First-principles data

Crystal & Symmetry & Case & measured & Theory & Remark & Result \\
\hline
La2Sb4O8BrCl & I4/mmm, no. 139 & - & - & DFT (PBEsol) & - & c33 91.46 GPa; c44 17.11 GPa; Poisson's ratio from the Hill-averaged bulk and shear moduli 0.296; longitudinal wave velocity of the polycrystalline aggregate 4.409 km/s; polycrystalline shear wave velocity 2.371 km/s; Debye temperature (elastic) 309.4 K \\
Ba4GeTeIBr & Imma, no. 74 & Imma atomic arrangement with 50% mixed pairs & - & DFT (PBEsol) & - & ΔHf -1.5 eV/atom \\
BaRuGeO6 & P312, no. 149 & - & - & PBEsol+SOC & - & electronic density of states near the Fermi level (within about 0.2 eV) 0.548 states/eV per atom; maximum atom-resolved spin moment 0.990 Bohr magnetons; maximum absolute m_orb over all atomic sites 0.089 Bohr magnetons \\
Nb3VO6 & P6_322, no. 182 & - & - & MACE-MPA-0 (machine-learned potential) & without LO-TO splitting & highest phonon wavenumber at q = 0 (without LO–TO splitting) 585 1/cm \\
TiWMn & I4mm, no. 107 & +2% biaxial (110) strain at constant perpendicular cell length & - & SevenNet-0 (machine-learned potential) & doubtful: it relaxed to a cell whose proportions differ from the given one's by over 8% & strain energy 14.68 meV per atom; mean in-plane normal stress in the tension-positive convention 7.449 GPa \\
Zn4SeSTe2 & I-4, no. 82 & - & - & SevenNet-l3i5 (machine-learned potential) & - & bulk modulus K 53 GPa \\
ZnMgSe2 & Cm & Pm order & - & r2SCAN meta-GGA & - & computed electronic band gap 2.2 eV \\
BeZnSnGeP4 & Ama2, no. 40 & - & - & r2SCAN meta-GGA & - & V/N 20 Å³/atom \\
Ni6AlGaSi4 & P6/mmm, no. 191 & - & - & HISS & without LO-TO splitting & highest phonon wavenumber at q = 0 (without LO–TO splitting) 466 1/cm \\
C4H6O2 & P21/c & at 6 GPa & - & r2SCAN+D3(BJ) & doubtful & electron effective mass m* 5.69 mₑ \\
Lu4NO3 & Pm-3m, no. 221 & - & - & DFT (PBEsol) & - & electronic density of states near the Fermi level (within about 0.2 eV) 0.301 states/eV per atom; G_VRH 105.3 GPa; E_VRH 262.2 GPa; c11 380.4 GPa; c12 66.98 GPa; c44 80.25 GPa \\
IrRh5Al8 & P2/m, no. 10 & - & - & PET-OMat-S (machine-learned potential) & - & V/N 15 Å³/atom \\
Ca2TaSnO6 & R3 & - & - & MACE-MPA-0 (machine-learned potential) & - & G_VRH 40.33 GPa; E_VRH 106.0 GPa; c11 190.4 GPa; c12 88.87 GPa; c13 58.08 GPa; c33 111.8 GPa \\
ordered Ta1.5Nb0.5O5 & Cm, no. 8 & +1.6% biaxial (001) strain at constant perpendicular cell length & - & DFT (PBEsol) & - & strain energy 11.93 meV per atom; mean in-plane normal stress in the tension-positive convention 8.705 GPa \\
Au5Zn & P-62m, no. 189 & ε_[0001] = -0.5%, uniaxial & - & DFT (PBEsol) & - & electronic density of states near the Fermi level (within about 0.2 eV) 0.279 states/eV per atom; strain energy 0.227 meV per atom; uniaxial stress (+ tensile, − compressive) -0.404 GPa \\
Co2CuAl4 & C2/m, no. 12 & - & - & r2SCAN meta-GGA & - & ΔHf -0.1 eV/atom \\
Fe3Co2Pt6Ni & Amm2, no. 38 & - & - & DFT (PBEsol) & - & computed electronic band gap 0.0 eV \\
Au5In2Sn & I4/mmm, no. 139 & - & - & r2SCAN meta-GGA & - & ρ_calc 13.77 g/cm^3; mean distance to the closest neighbouring atom 2.856 angstrom; lattice parameter a 7.504 angstrom; c-axis length 5.713 angstrom; average Au-site bond length (10 nearest neighbors) 2.982 angstrom \\
MoNi5Al4 & P4/mmm, no. 123 & +1% (001) biaxial strain & - & HSE06 hybrid DFT & - & electronic density of states near the Fermi level (within about 0.2 eV) 0.368 states/eV per atom \\
TiSeS4 & P2/m, no. 10 & -2.4% (100) biaxial strain & - & HSE06+D3 & - & computed smallest valence-to-conduction band gap at the same k-point 1.177 eV; median photon energy hν for optical transitions 3.534 eV; strain energy 14.45 meV per atom; mean in-plane normal stress in the tension-positive convention -4.596 GPa \\
Cd2CuC10N4O8H14Cl4 & P-1, no. 2 & - & - & PBEsol+U & - & magnetic moment per atom 0.0 μB/atom \\
GaAlAs2 & P-4m2 & +1.8% shear strain between [100] and [001] & - & DFT (PBEsol) & - & hole effective mass (harmonic mean over directions) 0.160 mₑ; strain energy 1.219 meV per atom; shear stress component 0.952 GPa \\
Sn2Pb2SeTe3 & Cmmm, no. 65 & under 2 GPa pressure & - & MACE-MPA-0 (machine-learned potential) & - & V/N 31 Å³/atom \\
HfGeS4 & I4_1/a, no. 88 & - & - & SevenNet-l3i5 (machine-learned potential) & - & V/N 20 Å³/atom \\
WMnFeZn & F-43m, no. 216 & - & - & DFT-LDA & - & magnetic moment per atom 0.2 μB/atom \\
BaZrO3 & I4/mcm, no. 140 & [100]–[001] shear strain: +6.75% & unstrained BaZrO3 (cubic perovskite, Pm-3m): band gap 5.3 eV & DFT (PBEsol) & - & computed electronic band gap 3.0 eV \\
Pd3Si4 & C2/m & - & - & r2SCAN meta-GGA & - & V/N 16 Å³/atom \\
C8H6F3NO & P-1, no. 2 & under 3 GPa pressure & - & GW (G₀W₀@HSE06) & - & computed electronic band gap 5.8 eV \\
SrPbHf2O6 & Imm2, no. 44 & - & - & r2SCAN meta-GGA & - & hole effective mass (harmonic mean over directions) 1.840 mₑ; median photon energy hν for optical transitions 7.565 eV \\
cubic perovskite SrSiO3 & - & - & SrSiO3 (C2/c): volume 14.92 Å³/atom (293 K, diffraction) & rigid-ion Morse (force field) & - & V/N 10 Å³/atom \\
YWO4 & Cmmm & -1.5% biaxial strain in the (010) plane & - & TASK & - & electronic density of states near the Fermi level (within about 0.2 eV) 0.425 states/eV per atom \\
Nb3VAu2 & P-1, no. 2 & - & - & DFT (PBEsol) & - & V/N 16 Å³/atom \\